formula, space group, functional, remark, result, lab value
K2MnCr2Te6, No. 12, r2SCAN+rVV10, -, field gradient Vzz (K) -1.56 ×10²¹ V/m²; field gradient's asymmetry (K) 0.00; quadrupole coupling size (K) 2.28 MHz; highest NQR line (K) 1.14 MHz; field gradient Vzz (Mn) 0.62 ×10²¹ V/m²; field gradient's asymmetry (Mn) 0.38, -
Y3Sc2, No. 15, r2SCAN, -, site moments (Sc) 0.52 μB, -
ErPdIn, No. 189, r2SCAN, -, interband ε2 (0.5 eV) 32; interband ε2 (0.75 eV) 27; interband ε2 (1 eV) 29; interband ε2 (1.25 eV) 31; interband ε2 (1.5 eV) 19; interband ε2 (2 eV) 14, -
LaErS3, No. 11, HSE06, 4f levels left out, computed least direct gap 1.48 eV, LaErS3 (Pnma): band gap = 1.6 eV (diffuse reflectance)
BaAgBiSe3, No. 11, r2SCAN+rVV10 shifted to the HSE06 gap, -, refractive index at 589 nm (nearly perpendicular to the bc plane) 3.33; refractive index at 589 nm (at 3° from c) 3.39; refractive index at 589 nm (along b) 3.53, -
Fr3PaSe4, No. 65, r2SCAN+rVV10, -, electron density of states mass 10 m_e; effective density of conduction states at 300 K 8.3e+20 per cm³; distance to the next conduction band 0.00 eV; hole mass 1.0 m_e; hole density of states mass 1.1 m_e; effective density of valence states at 300 K 3e+19 per cm³, -
Rb5As2Br2, Cmce, HSE06, -, sizes of the largest moments within atomic spheres (As) 0.15 μB, -
β-tridymite SiO2, P63/mmc, r2SCAN, -, bulk modulus 158 GPa, SiO2 (amorphous): bulk modulus = 38 GPa (293 K)